DFT results

PbSbAsO₆ (P3̄1c), -2.4% biaxial strain in the (0001) plane / DFT-PBEsol (remark: doubtful) / energy relative to the unstrained cell: 15.46 meV/atom
sodium silver iodide NaAg₃I₄ (P4̄3m), -0.75% biaxial strain in the (001) plane / DFT-PBEsol / hole mass (harmonic mean over directions): 0.521 m_e / energy relative to the unstrained cell: 0.197 meV/atom / mean in-plane stress, positive in tension: -0.103 GPa
WMoS2Se2 (P-6m2) / PBE+D3(BJ) (remark: without LO-TO splitting) / highest zone-center phonon: 455 cm⁻¹
TiIn (P4/mmm) / WC / bulk modulus: 107 GPa
Li₆SiWTe₈ (P4̄2m), +1.6% biaxial strain in the (001) plane / r2SCAN+rVV10 / energy relative to the unstrained cell: 1.021 meV/atom / mean in-plane stress, positive in tension: 0.290 GPa
beta-GaN / DFT-HSE06 / calculated band gap: 2.60 eV; vs experiment: band gap = 3.3 eV (zincblende, 0 K, direct)
ordered Sn₀.₅Ge₀.₂₅Si₀.₂₅ (R3m), at 1.5 GPa / PET-OMAD-S (machine-learned potential) (remark: without LO-TO splitting) / highest zone-center phonon: 366 cm⁻¹
ordered Si₀.₅Ge₀.₅ (Pmma), -0.8% uniaxial strain along [001] / DFT-HSE06 / calculated band gap: 0.99 eV; vs experiment: Si0.5Ge0.5 (alloy, amorphous): optical gap = 1.43 eV (film, hydrogenated a-Si,Ge:H, about 50 at.% Ge, magnetron sputtered, Tauc plot)
CdVBiO6 (P-1) / DFT (LDA) / hole mass (harmonic mean over directions): 1.471 m_e
rhombohedral double perovskite TaBiBa₂O₆, +1.6% biaxial strain in the (0001) plane, other dimensions held / DFT-PBEsol / mean in-plane stress, positive in tension: 4.800 GPa
wurtzite AlN (P63mc), -1.6% biaxial strain in the (0001) plane / PBEsol+D3(BJ) (remark: without LO-TO splitting) / highest zone-center phonon: 744 cm⁻¹; vs experiment: AlN (F-43m): highest zone-centre phonon = 646 cm⁻¹ (film, infrared spectroscopic ellipsometry)
TaVW₂ intermetallic (Pmmm) / DFT-PBEsol / density of states within about 0.2 eV of the Fermi level: 0.882 states/eV per atom / mean Fermi velocity: 5.085 10⁵ m/s / shear modulus (Hill average): 83.63 GPa / Young's modulus (Hill average): 227.2 GPa / Poisson's ratio (Hill average): 0.359 / longitudinal speed of sound in a polycrystal: 4.860 km/s
Eu3Au4Sn4 (I-43m) / PBE+U / volume: 28.7 Å³ per atom
MoWS4 (P-6m2) / PBE+D3(BJ) / density: 6.517 g/cm³ / mean distance to the nearest neighbour: 2.403 Å / lattice constant a: 3.151 Å / lattice constant c: 12.09 Å / mean distance from the W site to its 6 nearest neighbours: 2.407 Å
HfZr4O10 (I4/m), +1.5% biaxial strain in the (100) plane, other dimensions held / SevenNet-l3i5 (machine-learned potential) / energy relative to the unstrained cell: 9.037 meV/atom / mean in-plane stress, positive in tension: 8.399 GPa
rutile GeO2 (P42/mnm), -0.75% uniaxial strain along [001] / GW (G₀W₀@PBEsol) / calculated smallest direct gap: 3.773 eV; vs experiment: unstrained GeO2 (rutile, P42/mnm): optical gap = 5.35 eV (direct-allowed transition)
Li₃Al₂ intermetallic (R3̄m), +1% biaxial strain in the (0001) plane / PET-MAD-S 1.6 (machine-learned potential) / volume: 16.7 Å³ per atom
ZrMo2O8 (C2/c) / DFT-PBE / volume: 13.4 Å³ per atom; vs experiment: volume = 13.00 Å³/atom (diffraction)
TiSiO₄ (C2), +2% biaxial strain in the (001) plane, other dimensions held / DFT-PBEsol / calculated band gap: 3.71 eV
InAlN2 (Cm) / PET-OMAD-S+D3(BJ) (machine-learned potential) / volume: 12.6 Å³ per atom
magnesium cadmium zinc oxide MgCd₄Zn₃O₈ (Pm), -2.4% uniaxial strain along [001] / HSE06@PBE / calculated smallest direct gap: 1.820 eV
lithium silver indium telluride LiAgIn₂Te₄ (I4̄) / DFT-PBE / volume: 34.4 Å³ per atom
RuIn₃ intermetallic (P4₂/mnm), -1.5% uniaxial strain along [001] / revPBE / calculated smallest direct gap: 0.622 eV
cobalt nickel silicide CoNi₃Si₈ (Pm3̄m), -1% biaxial strain in the (111) plane / DFT-PBE / energy relative to the unstrained cell: 2.834 meV/atom / mean in-plane stress, positive in tension: -3.383 GPa
hafnium niobium carbide Hf₃Nb₃C₄ (P3m1), at 5 GPa / DFT-PBEsol / calculated band gap: 0.00 eV
magnesium zinc oxide MgZn₅O₆ (Cm), +2.4% uniaxial strain along [100], other dimensions held / PBE+D3 / hole mass (harmonic mean over directions): 0.595 m_e
anti-Ruddlesden–Popper Ba4As2O (I4/mmm), +2.4% biaxial strain in the (100) plane / DFT (LDA) / electron effective mass: 0.22 electron masses
TiVW2N2 (C2221) / DFT-PBE / volume: 11.7 Å³ per atom
scandium copper indium oxide ScCu₂InO₄ (C2/m), +2% uniaxial strain along [001] / DFT-PBEsol (remark: doubtful) / static dielectric constant: 11.5
Li2CdTa2O7 (I4/mmm) / DFT-r2SCAN / density: 7.130 g/cm³ / mean distance to the nearest neighbour: 2.025 Å / lattice constant a: 3.930 Å / lattice constant c: 18.10 Å / mean distance from the Cd site to its 12 nearest neighbours: 2.723 Å
Ga₃PAs₂ (P3m1), +2.25% shear strain between [0001] and [1-100] / RPBE / calculated band gap: 0.66 eV
SiO2 (P6222) / MACE-MPA-0 (machine-learned potential) / energy relative to the Ima2 structure: 6.20 meV/atom